First-principles data

PET-OMat-S (machine-learned potential) gives cubic TiSrO3 (+4.5% biaxial strain in (001), no Poisson relaxation) (remark: without LO-TO splitting) a highest optical phonon frequency at Γ of 462 1/cm. When unstrained TiSrO3 (cubic perovskite, Pm-3m) is measured, the highest zone-centre phonon is 546.1 cm⁻¹ (single crystal, 300 K, FTIR reflectivity).
MACE-MPA-0 (machine-learned potential) gives Cd2AgBiO4 [Pmc21] (remark: without LO-TO splitting) a highest optical phonon frequency at Γ of 486 1/cm.